{"compound": "BiSbSeTe2", "space_group": "R3m", "method": "revPBE+D3(BJ)", "remark": "doubtful: the gap is so narrow that the bands may be crossed or inverted", "calculated bandgap [eV]": 0.13}
{"compound": "Mg4CdSe5", "space_group": "R3m", "system": "(11-20) surface, 8.5 Å film", "method": "LAK", "remark": "doubtful: it includes the strain energy of another functional's geometry", "E_surf [J m-2]": 0.52}
{"compound": "Ag2Cu2SO", "space_group": "Cmm2", "method": "MACE-MPA-0 (machine-learned potential)", "formation energy per atom [eV/atom]": -0.23}
{"compound": "PtRuMn2P2", "space_group": "Pmn21", "method": "PBE", "DOS near EF (about ±0.4 eV) [states/eV per atom]": 0.431, "spin polarization P close to the Fermi level [%]": -22.33, "largest local magnetic moment (spin contribution) [μB]": 3.059}
{"compound": "Ti2TaC2Si", "space_group": "P-6m2", "method": "LAK", "DOS near EF (about ±0.4 eV) [states/eV per atom]": 0.358}
{"compound": "Ga2Ca", "space_group": "P63/mmc", "method": "PBE", "formation energy per atom [eV/atom]": -0.51, "experiment": "formation enthalpy -116 kJ/mol (give or take 0.05, at 298 K, by liquid-gallium solution calorimetry)"}
{"compound": "SnGeN2", "space_group": "Ima2", "method": "HSE06@PBE", "calculated bandgap [eV]": 1.30}
{"compound": "(100) SnNi2LaSi surface", "space_group": "I4mm", "system": "film 8.5 angstroms in thickness", "method": "PBEsol", "remark": "doubtful: it includes the strain energy of another functional's geometry", "E_surf [J m-2]": 1.50}
{"compound": "GeSiO4", "space_group": "Pmn21", "system": "(100) surface, 7.0 Å film", "method": "PBEsol", "E_surf [J m-2]": 2.53}
{"compound": "Al3P2As", "space_group": "Pmn21", "method": "LDA", "remark": "doubtful", "CBM effective mass [mₑ]": 0.32}
{"compound": "SrBaF2I2", "space_group": "R-3m", "method": "WC", "calculated largest energy gap near the Fermi level [eV]": 2.165, "calculated energy gap between occupied and unoccupied states [eV]": 2.165}
{"compound": "(100) In2SeS surface", "space_group": "Pmn21", "system": "film 6.0 angstroms in thickness", "method": "RPBE", "calculated minimum direct band gap [eV]": 0.814}
{"compound": "BiNbLi2O6", "space_group": "R3", "system": "Ti on the Bi site (Ti_Bi), on 1 of 4 sublattice sites", "method": "LDA", "remark": "doubtful", "substitutional energy [eV]": -5.84}
{"compound": "Ga3TiO6", "space_group": "R3", "method": "PBEsol", "mean atomic volume [Å³/atom]": 10.0}
{"compound": "AlGaTlP3", "space_group": "Imm2", "method": "PET-OMAD-S (machine-learned potential)", "mean atomic volume [Å³/atom]": 22.3}
{"compound": "Zn2AsBr", "space_group": "R3m", "method": "HSE06", "calculated bandgap [eV]": 0.28}
{"compound": "(0001) 4H-elemental silver surface", "system": "film 7.1 angstroms in thickness", "method": "LDA", "E_surf [J m-2]": 1.13, "experiment": "Ag (Fm-3m): mean surface energy 1.14 J/m²"}
{"compound": "Cd2SeTe", "space_group": "R3m", "system": "S on the Se site (S_Se), on 1 of 7 sublattice sites", "method": "HSE06@PBE", "calculated largest energy gap near the Fermi level [eV]": 0.941, "calculated energy gap between occupied and unoccupied states [eV]": 0.941}
{"compound": "Ni", "system": "(0001) film, about 10 Å thick, with Au for the outermost Ni", "method": "PBEsol", "DOS near EF (about ±0.2 eV) [states/eV per atom]": 1.316, "spin polarization P close to the Fermi level [%]": -74.87, "largest local magnetic moment (spin contribution) [μB]": 0.666}
{"compound": "WNbSe2S2", "space_group": "P3m1", "system": "neutral Nb vacancy (V_Nb), supercell of 24 atoms", "method": "PBE+D3(BJ)", "DOS near EF (about ±0.4 eV) [states/eV per atom]": 0.261}
{"compound": "cobalt", "space_group": "Fm-3m", "method": "PBEsol", "C44 [GPa]": 157.9, "largest local magnetic moment (spin contribution) [μB]": 1.604, "Hill-averaged Poisson ratio": 0.295, "longitudinal wave speed cL in a polycrystal [km/s]": 6.335, "shear sound speed (polycrystalline) [km/s]": 3.414, "Debye temperature from elastic constants [K]": 520.4, "experiment": "C44 92 GPa (298 K), Poisson's ratio 0.337 (β (fcc), 298 K), Debye temperature 410 K (cubic); Co (P63/mmc): transverse speed of sound 3.04 km/s (polycrystal); Co (cubic close-packed (fcc), nanocrystalline, Fm-3m): ordered moment 1.8 μB (film, 21.6 nm, for Co, 300 K, SQUID magnetometry); Co (hcp, P63/mmc): longitudinal speed of sound 5798 m/s, or 5.798 km/s (polycrystal)"}
{"compound": "(11-20) Cd3Se2Te surface", "space_group": "P3m1", "system": "film 9.0 angstroms in thickness", "method": "bond-order (force field)", "E_surf [J m-2]": 0.66}
{"compound": "(010) Zn2SrBaO2S2 surface", "space_group": "Amm2", "system": "film 5.8 angstroms in thickness", "method": "r2SCAN", "calculated bandgap [eV]": 2.44}
{"compound": "Al6InScN8", "space_group": "Cm", "method": "PBEsol", "D_calc [g cm⁻³]": 3.923, "average nearest-neighbor distance [angstrom]": 1.914, "a [angstrom]": 21.57, "cell parameter along the b axis [angstrom]": 3.197, "unit-cell edge length c [angstrom]": 5.506, "lattice parameter β (conventional cell) [deg]": 104.8}
{"compound": "wurtzite CdSe", "space_group": "P63mc", "system": "(10-10) surface, 15.2 Å film", "method": "PBE", "average nearest-neighbor distance [angstrom]": 2.636, "height difference between the highest and lowest nuclei in the film [angstrom]": 13.10, "separation of the closest pair of atoms [angstrom]": 2.551}
{"compound": "Y2Sc3AlN6", "space_group": "C2/m", "system": "(010) surface, 9.7 Å film", "method": "rVV10", "remark": "doubtful: it includes the strain energy of another functional's geometry", "E_surf [J m-2]": 2.38}
{"compound": "(100) niobium disulphide surface", "space_group": "P42/mnm", "system": "film 9.0 angstroms in thickness", "method": "PBEsol", "DOS near EF (about ±0.2 eV) [states/eV per atom]": 0.887}
{"compound": "(100) yttrium tantalate surface", "space_group": "P21", "system": "film 10.3 angstroms in thickness", "method": "RPBE", "VBM depth below vacuum [eV]": 6.39}
{"compound": "PbSi5Ge6", "space_group": "Cm", "method": "r2SCAN", "Ge–neighbour distance averaged over the 4 closest atoms [angstrom]": 2.456}
{"compound": "ZrTi2N3", "space_group": "Immm", "method": "PET-MAD-S 1.6 (machine-learned potential)", "remark": "without LO-TO splitting", "highest-frequency Γ mode without LO–TO splitting [cm^-1]": 553}
{"compound": "Sn14GeC", "space_group": "F-43m", "method": "r2SCAN+rVV10", "formation energy per atom [eV/atom]": 0.23}
{"compound": "CuAu3", "space_group": "P4/mmm", "system": "In on the Au site (In_Au) (site 1 of 2), 1-in-24 doping, with +1.5% equibiaxial strain parallel to (001)", "method": "WC", "DOS near EF (about ±0.4 eV) [states/eV per atom]": 0.307}